{"compound": "Zr3In2C2Bi2", "space_group": "R-3m", "method": "r²SCAN+rVV10", "volume per atom [Å³/atom]": 21.4}
{"compound": "AuGe16F31", "space_group": "P1", "method": "r²SCAN+D4", "volume per atom [Å³/atom]": 16.1}
{"compound": "TlBaCaY(C2O4)4·8H2O", "space_group": "I-4", "method": "derived from HSE06, and from the study of self-trapping (r²SCAN+rVV10, with the carrier's self-interaction removed), with any spin-orbit correction", "computed E_g (incl. any SOC shift) − STH level depth [eV]": 1.82}
{"compound": "hexagonal Tc₃C₂", "space_group": "P-6m2", "system": "dilute O impurity", "method": "r²SCAN", "E_sol(O_C) [eV]": -1.33, "ΔH_sol(O on C site) at saturation [eV]": 1.11, "O_C defect relaxation volume ΔV_rel [Å^3]": 0.2}
{"compound": "triclinic Mo₂K₂O₇", "space_group": "P-1", "system": "(001) face", "method": "GGA-PBEsol", "E_surf [J/m2]": 0.20}
{"compound": "tetragonal RhLaAs", "space_group": "I4₁md", "method": "r²SCAN", "minimum swap energy ΔE_swap over pairs of unlike atoms [eV]": 1.90}
{"compound": "orthorhombic MgB₄", "space_group": "Pnma", "system": "(101) face", "method": "r²SCAN", "E_surf [J/m2]": 2.10}
{"compound": "monoclinic CdMg₃Na₄H₁₂", "space_group": "P2₁/c", "method": "r²SCAN", "E_form [eV/atom]": -0.22}
{"compound": "tetragonal Ni₂YbAs₂", "space_group": "P4/nmm", "system": "(100) face, no spin", "method": "r²SCAN", "work function φ [eV]": 4.21}
{"compound": "orthorhombic Mo₂BC", "space_group": "Cmcm", "method": "r²SCAN", "E_form [eV/atom]": -0.28}
{"compound": "orthorhombic AlCu₄Sr", "space_group": "Cmmm", "system": "(201) face", "method": "r²SCAN", "E_surf [J/m2]": 1.10}
{"compound": "tetragonal Pd₄LaCsSi₄", "space_group": "P4/mmm", "system": "(001) face", "method": "r²SCAN", "work function φ [eV]": 1.01}
{"compound": "tetragonal Be₅Sb₂Te₄", "space_group": "I-4m2", "system": "(102) face", "method": "r²SCAN+rVV10", "remark": "may be polar", "E_surf [J/m2]": 0.70}
{"compound": "trigonal Sc₈C₃O₆", "space_group": "P-31m", "method": "r²SCAN", "modulus of rigidity (G) [GPa]": 96, "Young modulus [GPa]": 235}
{"compound": "monoclinic W₆TaKSi₆N₁₈", "space_group": "C2/m", "method": "r²SCAN", "E_form [eV/atom]": -1.01}
{"compound": "chalcopyrite InAgS₂", "method": "r²SCAN+rVV10", "volume per atom [Å³/atom]": 24.2, "expt.": "volume = 24.16 Å³/atom (diffraction)"}
{"compound": "triclinic Sc₉Tl₇O₂₄", "space_group": "P-1", "method": "r²SCAN", "crystallographic density D_x [g/cm3]": 6.98, "energy relative to the most stable decomposition products [meV/atom]": 48, "E_coh per atom [eV/atom]": 5.42}
{"compound": "LaSi", "space_group": "I41/amd", "method": "r²SCAN+rVV10", "computed E_gap [eV]": 0.00, "expt.": "LaSi (Pnma): band gap = 0 eV (metallic, no gap)"}
{"compound": "orthorhombic Ga₆Re₅WSi₆", "space_group": "Pmm2", "method": "r²SCAN", "volume per atom [Å³/atom]": 13.7}
{"compound": "trigonal MoV₃CrScO₉", "space_group": "P-3", "method": "HSE", "computed E_gap [eV]": 2.12}
{"compound": "tetragonal BeB₁₂H₁₂", "space_group": "P4₂/m", "method": "r²SCAN", "modulus of rigidity (G) [GPa]": 16, "Young modulus [GPa]": 41}
{"compound": "Ta7MoSi16", "space_group": "P222", "method": "r²SCAN", "computed E_gap [eV]": 0.00}
{"compound": "orthorhombic IrSrSb", "space_group": "Pnma", "method": "r²SCAN+rVV10", "net magnetic moment μ [Bohr magnetons per atom]": 0.00}
{"compound": "tetragonal Be₂GeSiP₄", "space_group": "I-4", "method": "HSE", "computed direct gap E_g^dir [eV]": 1.91, "crystallographic density D_x [g/cm3]": 2.97, "energy relative to the most stable decomposition products [meV/atom]": 1}
{"compound": "AcNb3O9", "space_group": "Pna21", "method": "HSE", "computed E_gap [eV]": 3.67}
{"compound": "WMo3Se8", "space_group": "P-6m2", "system": "(0001) surface", "method": "HSE06, as a correction to r²SCAN+rVV10", "ionisation energy (IE) of the most stable crystal face calculated with HSE06 [eV]": 5.11, "EA (HSE06) [eV]": 3.99}
{"compound": "cubic Sn₇Co₁₆Fe₈B", "space_group": "Fm-3m", "method": "r²SCAN", "compression modulus [GPa]": 188}
{"compound": "orthorhombic Zr₃HfC₄", "space_group": "Cmmm", "method": "r²SCAN", "net magnetic moment μ [Bohr magnetons per atom]": 0.00}
{"compound": "Cs2MgS3", "space_group": "P-1", "method": "HSE", "computed direct gap E_g^dir [eV]": 3.50}
{"compound": "monoclinic Bi₂Po₃", "space_group": "C2/m", "method": "HSE", "remark": "without spin-orbit coupling", "computed E_gap [eV]": 0.47}
{"compound": "trigonal Hf₂NI₂", "space_group": "P-3c1", "method": "r²SCAN+rVV10", "net magnetic moment μ [Bohr magnetons per atom]": 0.00}
{"compound": "trigonal AlLaTeO₆", "space_group": "P-31c", "system": "(10-12) face", "method": "r²SCAN+rVV10", "electron affinity at the semilocal level [eV]": 3.23, "IE (semilocal DFT) [eV]": 7.75}